titanium dioxide (Pnma) / Buckingham (force field) / mean atomic volume 17.1 Å³/atom; vs experimental value: TiO2 (P42/mnm): volume 10.38 Å³/atom (diffraction)
Ge3Mo8Si3TaV (C2) / PET-OMat-S (machine-learned potential) / mean atomic volume 14.8 Å³/atom
Fe3Sn (P6_3/mmc) / GGA-PBEsol / mean atomic volume 13.2 Å³/atom; vs experimental value: volume 13.98 Å³/atom (diffraction)
SnSi3Ge2C2 (Cm) / PET-MAD-S 1.6 (machine-learned potential) / mean atomic volume 16.5 Å³/atom
OsRu3 (Imm2) / GGA-PBE / mean atomic volume 13.9 Å³/atom
3C-SiC (F-43m) / GFN1-xTB (tight binding) / mean atomic volume 11.3 Å³/atom; vs experimental value: volume 10.35 Å³/atom (diffraction)
BeGeAs2 (R3m) / PET-OMat-S (machine-learned potential) / mean atomic volume 20.4 Å³/atom
AsIn3P2 (I-4m2) / MACE-MPA-0 (machine-learned potential) / mean atomic volume 27.6 Å³/atom